First-principles data

Formula	Symmetry	Functional	Remark	Formation energy per atom [eV atom⁻¹]	observed
Co2InMn	Fm-3m	DFT-LDA	-	0.10	-
TaNb3S8	R3m	r2SCAN+D3(BJ)	-	-1.29	-
AgGa2NaS4	I-4	MACE-MPA-0+D3(BJ) (machine-learned potential)	-	-0.81	-
RuSc2Zn2	I4/mmm	r²SCAN	-	-0.48	-
Sc2OS2	Cmc21	r²SCAN	doubtful: it includes the strain energy of another functional's geometry	-2.67	-
BaCdMg	P-6m2	HSE	-	-0.19	-
hexagonal magnesium diboride	-	DFT-LDA	-	-0.15	formation enthalpy -51.5 kJ/mol (calorimetry)
BaCoIn3	Pm-3m	SevenNet-0 (machine-learned potential)	-	-0.21	-
ordered W0.25Mo0.75	Cmmm	r²SCAN	-	0.00	-
CdSiPSb	I212121	r²SCAN	-	-0.08	-
AuCaZn2	R3m	r²SCAN	-	-0.43	-
ordered Mg0.5Hg0.5S	R-3m	PET-OMAD-S+D3(BJ) (machine-learned potential)	-	-0.84	-
AlO6ScW	P312	DFT-LDA	doubtful: it includes the strain energy of another functional's geometry	-3.12	-
CoNi2Ru3Sc6	I4mm	GGA-PBEsol	-	-0.52	-
Al3CuSi2Y3	P-62m	SCAN	-	-0.71	-
Cs3AgAuI	I4/mmm	r²SCAN	-	-0.71	-
FOSr	C2/m	RPA@r2SCAN	-	-3.17	-
Al4Pb	I4/m	r2SCAN+rVV10	doubtful: it includes the strain energy of another functional's geometry	0.29	-
Hg2InRbSe4	I222	HSE	-	-0.67	-
GeLi2S2Se2Zn	C2	MS2	doubtful: it includes the strain energy of another functional's geometry	-0.88	-
C5Si4Ti	P3m1	GGA-PBEsol	-	-0.19	-
WAlO4	Cmmm	r²SCAN	-	-2.69	-
GaMn5	Cmmm	GGA-PBEsol	-	-0.07	-
YScCu2O4	P-3m1	MACE-MPA-0+D3(BJ) (machine-learned potential)	-	-2.47	-
Ag7Pt	Fm-3m	PET-OMAD-S (machine-learned potential)	-	-0.01	-
HgMg2S4Zn	P3m1	r²SCAN	-	-1.12	-
SnMoO4	I41md	SCAN	not the ground state; doubtful: it includes the strain energy of another functional's geometry	-1.98	-
CoPd3Si8	Cmmm	GGA-PBEsol	-	-0.37	-
CdPd2V	P4/mmm	mBEEF	-	-0.31	-
Al2C4Ti3W3	P-3m1	r2SCAN+SOC	-	-0.41	-
layered LiO2Rh	-	GGA-PBEsol	-	-1.28	-
NbMoSe3Te	P3m1	r2SCAN+D3(BJ)	-	-0.74	-